ZrSiC2 in P3m1, +2% biaxial strain in the (0001) plane by DFT (PBEsol) → lowest zone-center optical phonon frequency (negative if imaginary) 50.90 cm⁻¹
ordered Ge0.5Si2.5N4 in Pm, under biaxial strain of -0.75% in the (100) plane by GFN1-xTB (tight binding) → volume per atom 11.5 Å^3/atom
BaPbTi2O6 in Pmm2 by DFT (PBEsol) → volume per atom 12.6 Å^3/atom
InCo3BiS2 in R-3m by DFT (PBEsol) → volume per atom 15.6 Å^3/atom
Ga2AlBN2As2 in P3m1 by MACE-MPA-0 (machine-learned potential) (remark: without LO-TO splitting) → highest-frequency Γ mode without LO–TO splitting 581 cm⁻¹
wurtzite AlN by GW (G0W0@LDA) → computed band-gap energy 6.04 eV [lab value: band gap = 6.02 eV (wurtzite, 298 K)]
Na2PdC2 in P-3m1 by DFT (PBEsol) (remark: doubtful) → static εr 12.5
TiSnSi2O8 in Pmmm by r2SCAN meta-GGA → CBM effective mass 0.98 m_e
LiScO2 in I41/amd by GW (G0W0@PBEsol) → computed band-gap energy 6.29 eV
Sr2AlNbO6 in P4/mmm by DFT (PBEsol) → stiffness matrix element C33 289.8 GPa, stiffness matrix element C44 109.5 GPa, isotropic Poisson ratio (VRH) 0.235, longitudinal sound velocity vl (polycrystalline) 7.773 km/s, isotropic aggregate VS 4.577 km/s, Debye characteristic temperature from elastic data 660.7 K
TiMoSe2Te2 in P-6m2 by PBE+D3(BJ) → ρ 6.941 g/cm^3, mean nearest-neighbour distance 2.645 Å, cell length a 3.404 Å, unit-cell parameter c 13.28 Å, mean Ti-site bond distance (CN = 6) 2.735 Å
HfTiO4 in I41/amd by DFT (PBE) → E_f -3.07 eV per atom [lab value: HfTiO4 (orthorhombic alpha-PbO2 type, disordered, Pbcn): formation enthalpy = -2034 kJ/mol (powder, 298 K, oxide-melt solution calorimetry with tabulated oxide enthalpies)]
AlPN2, freestanding sheet by PBE+D4 → ionization potential (IP) 5.94 eV
Al2Pt in I4/mcm by DFT (PBEsol) → E_f -0.69 eV per atom [lab value: Al2Pt (Fm-3m): formation enthalpy = -252 kJ/mol (quoted from the de Boer and Pretorius compilations)]
Ti2CSi in R-3m, P = 2 GPa by DFT (PBE) → cell length a 3.042 Å, unit-cell parameter c 19.42 Å, ρ 4.347 g/cm^3, mean nearest-neighbour distance 2.261 Å, mean Ti-site bond distance (CN = 3) 2.112 Å
rock-salt InN in Fm-3m by rSCAN → volume per atom 12.5 Å^3/atom [lab value: InN (P63mc): volume = 15.39 Å³/atom (diffraction)]
Li14MnFeO9 in P1 by PBE+U → cell length a 5.847 Å, b-axis lattice constant 5.857 Å, unit-cell parameter c 8.074 Å
Ga3P2As in P3m1 by DFT (PBEsol) → volume per atom 21.4 Å^3/atom
ordered CdS0.6Se0.4 in R3m by vdW-DF2 → volume per atom 29.0 Å^3/atom
BaPd2PAs in P4/mmm, under biaxial strain of +3% in the (001) plane by MACE-MPA-0 (machine-learned potential) → strain energy per atom 9.062 meV per atom, average in-plane stress (tensile positive) 2.224 GPa
Gd3Ni3Sb4 in Fdd2 by PBE+U → E_f -0.78 eV per atom
alpha-quartz BeF2 in P3121 by PET-MAD-S 1.6 (machine-learned potential) → volume per atom 11.0 Å^3/atom [lab value: volume = 11.21 Å³/atom (100 K, diffraction)]
NiMnSb in I-4m2 by DFT-LDA (remark: not the ground state) → density of states N(E) averaged over approximately EF ± 0.4 eV 0.621 states/eV per atom, largest on-site spin moment 3.346 μB [lab value: NiMnSb (F-43m): ordered moment = 3.85 μB (for Mn, XMCD sum rules)]
ReTe2 in P-3m1 by SevenNet-l3i5 (machine-learned potential) (remark: doubtful: it includes the strain energy of another functional's geometry) → E_f 0.06 eV per atom
ZnSn3O4 in I4mm, +2% strain along the [001] axis, no transverse cell relaxation by r²SCAN+D3(BJ) → CBM effective mass 0.36 m_e
ordered GaTe0.5Se0.5 in P3m1 by rev-vdW-DF2 → stiffness matrix element C33 30.55 GPa, stiffness matrix element C44 10.23 GPa, isotropic Poisson ratio (VRH) 0.235
TiMo3N4 in P2/m by r²SCAN+rVV10 → computed band-gap energy 0.00 eV
GaTe in Pm-3m by DFT (PBE) → ρ 6.482 g/cm^3, mean nearest-neighbour distance 3.202 Å, cell length a 3.697 Å, mean Ga-site bond distance (CN = 8) 3.202 Å [lab value: GaTe (monoclinic, C2/m): density = 5.44 g/cm³]
Mg2ZnO3 in P-3m1, under biaxial strain of +2% in the (0001) plane by WC → computed band-gap energy 3.17 eV
D022 NbPd3 in I4/mmm by r2SCAN meta-GGA → density of states N(E) averaged over approximately EF ± 0.2 eV 0.452 states/eV per atom, mean carrier speed at the Fermi energy 4.752 10⁵ m/s
MgAl3 in Cmmm, +1.5% biaxial strain in the (001) plane by r2SCAN meta-GGA → density of states N(E) averaged over approximately EF ± 0.2 eV 0.367 states/eV per atom, average in-plane stress (tensile positive) 1.591 GPa
TiCrC in P3m1 by SevenNet-0 (machine-learned potential) → stiffness matrix element C44 65.93 GPa, isotropic Poisson ratio (VRH) 0.234, longitudinal sound velocity vl (polycrystalline) 6.606 km/s, isotropic aggregate VS 3.895 km/s, Debye characteristic temperature from elastic data 569.0 K